According to PET-OMat-S (machine-learned potential), Al2AgCo (P4/mmm, tetragonal) (remark: without LO-TO splitting) has a highest Γ-point phonon frequency of 351 cm⁻¹.

According to PBE, wurtzite InSb (P63mc) (+1.6% biaxial strain in the (0001) plane, other dimensions held) (remark: without LO-TO splitting) has a highest Γ-point phonon frequency of 158 cm⁻¹. Experiment gives unstrained InSb (F-43m) a highest zone-centre phonon of 179.5 cm⁻¹ (300 K, THz-TDS and far-FTIR reflectivity).

According to MACE-MPA-0 (machine-learned potential), cadmium germanium nitride (P3m1, trigonal) (remark: without LO-TO splitting) has a highest Γ-point phonon frequency of 738 cm⁻¹.

According to GFN1-xTB (tight binding), Pb2SeTe (R-3m, rhombohedral) (+1% biaxial strain in the (0001) plane) (remark: without LO-TO splitting) has a highest Γ-point phonon frequency of 166 cm⁻¹.

At the SevenNet-0 (machine-learned potential) level, InScN2 (P4/mmm, tetragonal) (at 3 GPa) (remark: without LO-TO splitting) shows a highest Γ-point phonon frequency of 455 cm⁻¹.

According to PBE+D4, a 2D form of antimony(III) telluride (remark: without LO-TO splitting) has a highest Γ-point phonon frequency of 181 cm⁻¹.

At the PBEsol level, ZrSiC2 (P3m1, trigonal) (on the lattice of TiSiC2) (remark: without LO-TO splitting) shows a highest Γ-point phonon frequency of 949 cm⁻¹.

According to MACE-MPA-0 (machine-learned potential), BiSbTe3 (Immm) (remark: without LO-TO splitting) has a highest Γ-point phonon frequency of 130 cm⁻¹. Experiment gives BiSbTe3 (alloy, R-3m) a highest zone-centre phonon of 155.5 cm⁻¹ (Raman).

At the PET-OMat-S (machine-learned potential) level, Mn2Ag4GaPb (R-3m) (remark: without LO-TO splitting) shows a highest Γ-point phonon frequency of 161 cm⁻¹.

According to r2SCAN, theta-tantalum mononitride (P-6m2, hexagonal) (+3.6% uniaxial strain along [0001], other dimensions held) (remark: without LO-TO splitting) has a highest Γ-point phonon frequency of 489 cm⁻¹.

According to PBEsol, K2GaBO4 (F-43m) (at 5 GPa) (remark: without LO-TO splitting) has a highest Γ-point phonon frequency of 1079 cm⁻¹.

According to PBE, tetragonal PTO (P4mm, tetragonal) (remark: without LO-TO splitting) has a highest Γ-point phonon frequency of 749 cm⁻¹. When PbTiO3 (P4mm) is measured, the highest zone-centre phonon is 794 cm⁻¹ (tetragonal, single crystal, A1(LO3) mode, Raman).